First-principles data

Crystal; Symmetry; System; Method; Remark; Result; measured
monoclinic NiP2; C2/c; -; GGA-PBE; -; "a-axis length 6.504 Å; cell parameter along the c axis 5.628 Å; lattice parameter β 119.44 °"; a = 6.374, b = 5.616, c = 5.629 Å (single crystal, 100 K, single-crystal X-ray diffraction, on the paper's own axes)
B2 CuZn; -; -; optB86b-vdW; -; "elastic stiffness constant C33 132 GPa; elastic stiffness constant C44 86.3 GPa; elastic stiffness constant C66 86.3 GPa"; C44 = 82 GPa (B2, single crystal, 298 K)
O3-CoLiO2; -; -; GGA-PBEsol; -; "a-axis length 2.817 Å; cell parameter along the c axis 13.807 Å"; a = 2.816, c = 14.08 Å (powder X-ray diffraction)
ClNaO3; P213, cubic; -; rVV10; -; K_0 33 GPa; bulk modulus = 25.9 GPa (single crystal, 298 K, from single-crystal elastic constants)
Pb2Nb2O3(SeO3)4; C2/c; -; revPBE+D3; D3 may have made this false; "a-axis length 26.748 Å; b lattice parameter 7.044 Å; cell parameter along the c axis 7.756 Å; lattice parameter β 94.10 °"; -
hexagonal GeMn3; P63/mmc, hexagonal; -; revPBE+D3; -; E_f -0.20 eV atom⁻¹; -
α-Ca; -; -; optB88-vdW; -; magnetic moment 0.00 Bohr magnetons per atom; -
C14 Laves phase NbFe2; P63/mmc; -; HSE06; -; "a-axis length 4.957 Å; cell parameter along the c axis 8.074 Å"; a = 4.838, c = 7.889 Å (MgZn2 type (C14))
antifluorite Mg2Sn; Fm-3m; -; r2SCAN0; -; K_0 49 GPa; bulk modulus = 41.3 GPa (Voigt average from measured stiffnesses)
perovskite F3KNi; -; -; optB86b-vdW; -; spin contribution to the Ni magnetic moment 1.52 μ_B; ordered moment = 1.9 μB (perovskite, for Ni, neutron diffraction)
YbB6; Pm-3m; -; r2SCAN-L; -; volume 9.9 Å^3/atom; -
beta-K2SO4-type O4SeTl2; -; -; r2SCAN+D4; -; volume 18.4 Å^3/atom; volume = 18.91 Å³/atom (diffraction)
In6S7; P21/m, monoclinic; -; r²SCAN; -; E_f -0.71 eV atom⁻¹; -
corundum-type O3V2; R-3c, rhombohedral; -; vdW-DF3-opt2; -; "isotropic modulus of rigidity 117 GPa; isotropic modulus of elasticity E 302 GPa; effective isotropic Poisson ratio 0.294; elastic stiffness constant C11 355 GPa; elastic stiffness constant C12 154 GPa; elastic stiffness constant C13 197 GPa"; shear modulus = 81.2 GPa (α-Al2O3 type (trigonal), single crystal, 298 K, Hill average, ultrasonic pulse), Poisson's ratio = 0.294 (α-Al2O3 type (trigonal), single crystal, 298 K, Hill average, ultrasonic pulse), C11 = 216 GPa (trigonal, single crystal, 293 K, ultrasonic), C12 = 71 GPa (trigonal, single crystal, 293 K, ultrasonic), C13 = 150 GPa (high-temperature metallic phase, 273 K)
NiPS3; C2/m, monoclinic; -; optB88-vdW; -; E_f -0.29 eV atom⁻¹; -
zincblende CdSe; -; -; GGA-PBEsol; -; K_0 52 GPa; CdSe (wurtzite, P63mc): bulk modulus = 53.7 GPa
Fe2MnSi; Fm-3m; -; revPBE+D3; -; a-axis length 5.522 Å; a = 5.663 Å (L21, 298 K)
Ba3O9Sb2Zn; P63/mmc, hexagonal; -; GGA-PBE; -; calculated minimum vertical gap between the valence and conduction bands 2.05 eV; -
Au2K2S4Sn; P-1, triclinic; -; LDA; -; calculated E_gap 1.43 eV; band gap = 2.75 eV (triclinic)
daubréelite (Cr2FeS4); -; -; GGA-PBEsol; -; magnetic moment 0.29 Bohr magnetons per atom; saturation moment per atom = 0.214 μB (spinel)
orthorhombic Ag8S6Si; -; -; vdW-DF2; it relaxed far from the starting structure; volume 23.0 Å^3/atom; volume = 19.59 Å³/atom (diffraction)
BiO12P3Pb3; Cc, monoclinic; -; PBE0; -; "a-axis length 10.492 Å; b lattice parameter 14.808 Å; cell parameter along the c axis 9.069 Å; lattice parameter β 125.27 °"; -
Co3O4; Fd-3m, cubic; -; MS2; -; E_f -1.47 eV atom⁻¹; formation enthalpy = -892 kJ/mol (cubic)
orthorhombic FeO3Y; -; on the r2SCAN+U structure; LC-ωPBE; -; calculated E_gap 8.92 eV; band gap = 2.6 eV (n-type)